Simulation summary

compound	symmetry	case	theory	result	expt.
cubic HfW4Zr	F-43m, No. 216	+4.5% (001) biaxial strain	GGA-PBE	density 14.37 g/cm³; mean distance to the nearest neighbour 2.826 Å; shortest distance from W to its first shell of neighbours 2.701 Å; longest distance from W to its first shell of neighbours 2.824 Å; strain normal to the (001) plane -4.518 %	-
monoclinic Ge3Si3TaW2	Cm, No. 8	-	GGA-PBEsol	density 10.86 g/cm³; mean distance to the nearest neighbour 2.630 Å; lattice constant a 12.73 Å; lattice constant b 3.268 Å; lattice constant c 8.092 Å; β of the conventional cell 129.4 °	-
W3SnS8	P-6m2	-	PBE+D3(BJ)	density 6.957 g/cm³; mean distance to the nearest neighbour 2.450 Å; lattice constant a 3.256 Å; lattice constant c 24.09 Å; mean distance from the Sn site to its 6 nearest neighbours 2.513 Å	-
cubic In3La	Pm-3m, No. 221	-	GGA-PBEsol	density 7.755 g/cm³; mean distance to the nearest neighbour 3.320 Å; lattice constant a 4.695 Å; mean distance from the In site to its 12 nearest neighbours 3.320 Å	a = 4.732 Å
orthorhombic Hf2LaNaO6	Imm2, No. 44	-	r²SCAN	density 7.774 g/cm³; mean distance to the nearest neighbour 2.129 Å; lattice constant a 5.745 Å; lattice constant b 8.017 Å; lattice constant c 5.703 Å; mean distance from the Hf site to its 6 nearest neighbours 2.071 Å	-
trigonal CdO2Zn	P3m1, No. 156	-	LDA	density 6.484 g/cm³; mean distance to the nearest neighbour 1.994 Å; lattice constant a 3.331 Å; lattice constant c 5.590 Å; mean distance from the Cd site to its 4 nearest neighbours 2.147 Å	-
BaSrCr2O6	Fm-3m	+1% biaxial strain in the (001) plane	GGA-PBEsol	density 6.157 g/cm³; mean distance to the nearest neighbour 2.081 Å; shortest distance from Ba to its first shell of neighbours 2.718 Å; longest distance from Ba to its first shell of neighbours 2.743 Å; strain normal to the (001) plane -0.832 %	-
tetragonal Co3Fe2Pt3	P4mm, No. 99	-	GGA-PBEsol	density 14.50 g/cm³; mean distance to the nearest neighbour 2.510 Å; lattice constant a 3.735 Å; lattice constant c 7.170 Å; mean distance from the Co site to its 12 nearest neighbours 2.550 Å	-
orthorhombic BiBrO	Pnma, No. 62	-	r²SCAN+D3(BJ)	density 7.730 g/cm³; mean distance to the nearest neighbour 2.460 Å; lattice constant a 7.349 Å; lattice constant b 3.885 Å; lattice constant c 9.177 Å; mean distance from the O site to its 3 nearest neighbours 2.220 Å	BiBrO (tetragonal, E0_1 type, P4/nmm): density 8.082 g/cm³
Zr4S2Se3Te3	P3m1	-	r²SCAN+rVV10	density 5.391 g/cm³; mean distance to the nearest neighbour 2.739 Å; lattice constant a 3.742 Å; lattice constant c 26.64 Å; mean distance from the Zr site to its 6 nearest neighbours 2.760 Å	-
tetragonal NbRu	-	-	GGA-PBEsol	density 10.40 g/cm³; mean distance to the nearest neighbour 2.727 Å; lattice constant a 3.028 Å; lattice constant c 3.378 Å; shortest distance from Ru to another atom 2.727 Å	a = 3.11 Å (β' martensite, tetragonal, intermediate-temperature phase)
trigonal Se4Te2Zr3	P-3m1, No. 164	-	PBE+D3(BJ)	density 6.145 g/cm³; mean distance to the nearest neighbour 2.748 Å; lattice constant a 3.760 Å; mean distance from the Zr site to its 6 nearest neighbours 2.749 Å	-
rhombohedral Ni3PtZn4	R3, No. 146	-	GGA-PBE	density 9.922 g/cm³; mean distance to the nearest neighbour 2.465 Å; lattice constant a 6.564 Å; lattice constant c 8.514 Å; mean distance from the Zn site to its 13 nearest neighbours 2.716 Å	-
trigonal HfMoN2	P-3m1, No. 164	-	GGA-PBEsol	density 11.75 g/cm³; mean distance to the nearest neighbour 2.207 Å; lattice constant a 2.926 Å; lattice constant c 5.761 Å; mean distance from the Hf site to its 6 nearest neighbours 2.248 Å	-
tetragonal HfSe5W	I4mm, No. 107	-	GGA-PBE	density 4.415 g/cm³; mean distance to the nearest neighbour 2.421 Å; lattice constant a 6.844 Å; lattice constant c 12.16 Å; mean distance from the Se site to its 2 nearest neighbours 2.483 Å	-
rhombohedral CdPbSSe	R3m, No. 160	-	GGA-PBEsol	density 7.480 g/cm³; mean distance to the nearest neighbour 2.816 Å; lattice constant a 4.077 Å; lattice constant c 19.93 Å; mean distance from the Cd site to its 6 nearest neighbours 2.785 Å	-
tetragonal CuGaTe2	I41/amd, No. 141	-	GGA-PBEsol	density 7.374 g/cm³; mean distance to the nearest neighbour 2.714 Å; lattice constant a 5.603 Å; lattice constant c 11.15 Å; shortest distance from Cu to another atom 2.685 Å	CuGaTe2 (chalcopyrite, I-42d): density 5.99 g/cm³
CuAu-I ordered InGaAs2	P-4m2	-	GGA-PBEsol	density 5.468 g/cm³; mean distance to the nearest neighbour 2.513 Å; lattice constant a 4.146 Å; lattice constant c 5.909 Å; mean distance from the As site to its 4 nearest neighbours 2.547 Å	-
RuIr	P-6m2	-	GGA-PBEsol	density 17.77 g/cm³; mean distance to the nearest neighbour 2.666 Å; lattice constant a 2.707 Å; lattice constant c 4.320 Å; mean distance from the Ru site to its 12 nearest neighbours 2.687 Å	-
monoclinic S4Ta3	C2/m, No. 12	-	GGA-PBE	density 9.093 g/cm³; mean distance to the nearest neighbour 2.482 Å; lattice constant a 13.59 Å; lattice constant b 3.243 Å; lattice constant c 6.079 Å; β of the conventional cell 113.8 °	-
trigonal Ge6PbSn	P3m1, No. 156	-	r²SCAN	density 6.021 g/cm³; mean distance to the nearest neighbour 2.543 Å; lattice constant a 4.126 Å; lattice constant c 14.24 Å; mean distance from the Pb site to its 4 nearest neighbours 2.813 Å	-
CeMoSi	P4/nmm	-	GGA-PBEsol	density 7.545 g/cm³; mean distance to the nearest neighbour 2.714 Å; lattice constant a 3.881 Å; lattice constant c 7.721 Å; mean distance from the Mo site to its 4 nearest neighbours 2.600 Å	-
monoclinic Al3InO8Sn2	Cm, No. 8	-	GGA-PBEsol	density 4.942 g/cm³; mean distance to the nearest neighbour 1.909 Å; lattice constant a 22.83 Å; lattice constant b 3.131 Å; lattice constant c 5.397 Å; β of the conventional cell 102.2 °	-
monoclinic CGe2Sn3	Cm, No. 8	-	GGA-PBEsol	density 5.951 g/cm³; mean distance to the nearest neighbour 2.380 Å; lattice constant a 13.56 Å; lattice constant b 4.033 Å; lattice constant c 11.60 Å; β of the conventional cell 115.4 °	-